Calculated properties

Ni2RhCr (space group F222), (001) biaxial strain, ε = +1.2%
functional: r²SCAN
remark: doubtful
average DOS within approximately ±0.4 eV of the Fermi level: 1.174 states/eV per atom
maximum local spin moment: 2.759 Bohr magnetons
mean in-plane stress (negative in compression): 3.271 GPa

Ir2Bi2O7 (space group Fd-3m), (111) biaxial strain, ε = +1.5%
functional: LAK
V/N: 13.3 Å³/atom

In5Al3Pd2Ce (space group Cm), (100) biaxial strain, ε = +1.5%
functional: GGA-PBEsol
longest Al–X distance (X = first-shell neighbor): 3.040 Å
strain component in the direction normal to (100): -1.496 %

AgBa2SbO6 (space group I4/m), +1.2% strain applied along the [001] axis
functional: revTPSS
effective mass of electrons: 2.18 m_e

NiGeO3 (space group R-3)
functional: rigid-ion Morse (force field)
G_VRH: 97.30 GPa
Young's modulus (Voigt–Reuss–Hill average): 251.2 GPa
isotropic Poisson ratio (VRH): 0.291
longitudinal sound velocity v_l (polycrystalline): 7.353 km s⁻¹
aggregate shear-wave velocity V_S: 3.995 km s⁻¹
θ_D^el: 620.7 K

Fe2TaSc2 (space group Cmmm)
functional: MACE-MPA-0 (machine-learned potential)
E_form: -0.14 eV per atom

Mn2HfAs2 (space group I4/mmm), lattice fixed to that of HfMn2P2
functional: rSCAN
average DOS within approximately ±0.2 eV of the Fermi level: 0.638 states/eV per atom

SnCu2Sr2Ge3 (space group Amm2)
functional: PET-OMAD-S (machine-learned potential)
remark: without LO-TO splitting
maximum zone-center phonon frequency (no LO-TO splitting): 222 cm^-1

Cr2Al (space group P-3m1), spins up-up-down
functional: HSE
calculated band-gap energy: 0.00 eV

GdCa3NP2 (space group Immm)
functional: r²SCAN
maximum local spin moment: 6.766 Bohr magnetons

Hf2Ti2Hg2AlGa (space group Pmm2)
functional: SevenNet-0 (machine-learned potential)
G_VRH: 26.25 GPa
Young's modulus (Voigt–Reuss–Hill average): 72.70 GPa
isotropic Poisson ratio (VRH): 0.385
longitudinal sound velocity v_l (polycrystalline): 3.614 km s⁻¹
aggregate shear-wave velocity V_S: 1.564 km s⁻¹
θ_D^el: 199.3 K

In2SiO (space group I-42d)
functional: SevenNet-l3i5 (machine-learned potential)
remark: without LO-TO splitting
maximum zone-center phonon frequency (no LO-TO splitting): 285 cm^-1

VRb2SeCl5 (space group I4mm)
functional: PBEsol+U
remark: doubtful
directionally averaged hole effective mass (harmonic mean): 1.715 m_e

CuNiCo (space group P4/nmm)
functional: GGA-PBEsol
E_form: 0.01 eV per atom

Sb4SSe5 (space group C2/m)
functional: r²SCAN
average distance from the Sb site to its 6 nearest neighbors: 2.907 Å

ZrMoN2 (space group P-6m2)
functional: DFT-LDA
remark: doubtful
mean carrier speed at the Fermi energy: 2.566 10⁵ m/s

CuCN2 (space group R-3m), -4.5% strain applied along the [0001] axis
functional: MACE-MPA-0 (machine-learned potential)
energy relative to the unstrained structure: 14.39 meV atom⁻¹
stress along the uniaxial loading direction (positive for tension): -9.786 GPa

ScVTa2O8 (space group P2), -3% biaxial strain in the (001) plane
functional: r²SCAN+SOC
maximum local spin moment: 1.814 Bohr magnetons
magnitude of the largest atomic orbital magnetic moment: 0.040 Bohr magnetons

Lu2Ni8ZnAu (space group P-4m2)
functional: PET-OMat-S (machine-learned potential)
remark: without LO-TO splitting
maximum zone-center phonon frequency (no LO-TO splitting): 336 cm^-1

GaNi3 (space group I4/mmm), -1.5% strain applied along the [110] axis
functional: r²SCAN
remark: doubtful: the average over energy may be far from the value at the Fermi level itself, and can even change the other way
average DOS within approximately ±0.2 eV of the Fermi level: 1.325 states/eV per atom

GaCuMn2 (space group P4/mmm)
functional: DFT-LDA
magnetic moment: 1.06 μB per atom

V2MoO8 (space group C2/m)
functional: LAK
remark: doubtful: it includes the strain energy of another functional's geometry
E_form: -2.34 eV per atom

PtNi2Ti (space group P4/mmm), ε_biax = +3% in the (001) plane, all other strains zero
functional: EAM (force field)
remark: doubtful: it relaxed to a cell whose proportions differ from the given one's by over 8%
energy relative to the unstrained structure: 24.08 meV atom⁻¹
mean in-plane stress (negative in compression): 9.100 GPa

CClN (space group I4mm), P = 6 GPa
functional: rVV10
V/N: 16.7 Å³/atom
observed: CClN (Pmmn) at ambient pressure: volume = 21.63 Å³/atom (diffraction)

β-Mn-type Al2Mo3C, (110) biaxial strain, ε = -1.5%
functional: PET-MAD-S 1.6 (machine-learned potential)
V/N: 13.1 Å³/atom

BiAlRbH (space group R3m)
functional: GGA-PBEsol
C33: 38.13 GPa
C44: 11.70 GPa
isotropic Poisson ratio (VRH): 0.247
longitudinal sound velocity v_l (polycrystalline): 3.043 km s⁻¹
aggregate shear-wave velocity V_S: 1.763 km s⁻¹
θ_D^el: 191.1 K

Ca3Mg6Sb2PAs3 (space group P31m)
functional: PET-MAD-S 1.6 (machine-learned potential)
E_form: -1.04 eV per atom

Zn2Hg3S5 (space group I-4m2)
functional: PET-OMat-S (machine-learned potential)
V/N: 24.0 Å³/atom

Ga4SeS3 (space group Cm)
functional: r²SCAN+D3(BJ)
directionally averaged hole effective mass (harmonic mean): 0.393 m_e

Bi2S2Te (space group Immm)
functional: rev-vdW-DF2
E_form: -0.24 eV per atom

Co3FeTi4 (space group I4/mmm), I4/mmm-type order, 42% pairs of dissimilar atoms
functional: r²SCAN
magnetic moment: 0.35 μB per atom

Sn3Te4 (space group R-3m)
functional: optB88-vdW
average DOS within approximately ±0.2 eV of the Fermi level: 0.236 states/eV per atom